KCuCl2 in No. 122 (-0.75% biaxial strain in the (001) plane) was studied in DFT-r2SCAN (remark: without LO-TO splitting), where its highest-frequency Γ mode without LO–TO splitting equals 266 cm^-1.

Within DFT-HSE06, kyawthuite (SbBiO4) is found to have a heat of formation of -1.28 eV/atom.

Ca3GeF2 in Cmcm was studied in DFT-r2SCAN (remark: without LO-TO splitting), where its highest-frequency Γ mode without LO–TO splitting equals 450 cm^-1.

Within HSE06+D3(BJ), Ti2PtS4Se2 in No. 12 is found to have a heat of formation of -1.13 eV/atom.

Within bond-order (force field), wurtzite zinc telluride (+1% biaxial strain in the (11-20) plane) (remark: without LO-TO splitting) is found to have a highest-frequency Γ mode without LO–TO splitting of 239 cm^-1. Measurements on unstrained ZnTe (zinc blende, F-43m) find a highest zone-centre phonon of 177 cm⁻¹ (single crystal, 300 K, off-resonance Raman).

ZrMoS4 in No. 160 was studied in PBEsol+DMFT, where its largest local d moment surviving at long times in the paramagnet equals 0.077 μ_B, its maximum instantaneous local moment of a d shell equals 1.760 μ_B and its mass enhancement m*/m equals 1.016.

GaBr2I in No. 12 was studied in DFT (LDA), where its heat of formation equals -0.99 eV/atom.

KAsF4 in No. 5 (+1.5% biaxial strain in the (001) plane, other dimensions held) was studied in TASK, where its calculated band gap equals 6.23 eV.

Within DFT-r2SCAN, LaHS2 in No. 11 (-3% uniaxial strain along [100]) is found to have an E_strain of 4.029 meV per atom and a σ_uniaxial (tensile > 0) of -1.873 GPa.

Within HSE12s, ordered Cd0.5Zn0.5Se in No. 26 is found to have a calculated minimum vertical band gap of 1.966 eV. In the lab, Cd0.5Zn0.5Se (alloy, F-43m) shows a band gap of 2.1 eV (experimental value quoted from Adachi's 2009 compilation).

Within DFT (LDA), Ba2CdB2O6 in C2/m is found to have a calculated minimum vertical band gap of 3.400 eV.

TaNbVN3 in No. 8 was studied in DFT-PBEsol (remark: without LO-TO splitting), where its highest-frequency Γ mode without LO–TO splitting equals 677 cm^-1.